## Ti$_{5}$Te$_{4}$ [I4/m, #87], -3% axial strain in the [110] direction
PET-MAD-S 1.6 (machine-learned potential) results
atomic volume: 21.5 Å³ per atom
experimental value: unstrained Ti5Te4 (I4/m): volume = 21.65 Å³/atom (diffraction)

## In$_{3}$Al$_{3}$Ga$_{4}$P$_{4}$Sb$_{6}$ [Cm, #8], 6 GPa
r²SCAN results
atomic volume: 24.9 Å³ per atom

## Mo$_{2}$Zr$_{5}$ [I4/mmm, #139]
r2SCAN+rVV10 results
atomic volume: 20.6 Å³ per atom

## Sn2Sb2Te3S2 [Cm]
GGA-PBEsol results
atomic volume: 29.6 Å³ per atom

## TiCa$_{2}$O$_{4}$ [P4$_{1}$22, #91]
rigid-ion Morse (force field) results
atomic volume: 13.8 Å³ per atom

## C$_{12}$H$_{16}$CdN$_{2}$S$_{8}$ [C2/m, #12]
r2SCAN+D3(BJ) results
atomic volume: 13.6 Å³ per atom

## ordered Sn$_{0.375}$Ge$_{0.25}$Si$_{0.375}$ [P3m1, #156]
GGA-PBEsol results
atomic volume: 25.7 Å³ per atom

## Hg$_{3}$MnSe$_{4}$ [P$\bar{4}$3m, #215], ↑↓↑↓ spin stacking of (001) planes
r²SCAN results
atomic volume: 28.4 Å³ per atom

## CsGeH [P21/m]
PET-MAD-S 1.6 (machine-learned potential) results
atomic volume: 28.1 Å³ per atom

## Pb4CdS5 [Immm]
HSE results
atomic volume: 25.3 Å³ per atom

## ordered InP$_{0.5}$Sb$_{0.5}$ [P$\bar{4}$m2, #115]
vdW-DF3-opt2 results
atomic volume: 24.5 Å³ per atom

## Na$_{4}$TeO$_{5}$ [I4, #79]
GGA-PBEsol results
atomic volume: 12.9 Å³ per atom
experimental value: Na4TeO5 (P-1): volume = 11.88 Å³/atom (diffraction)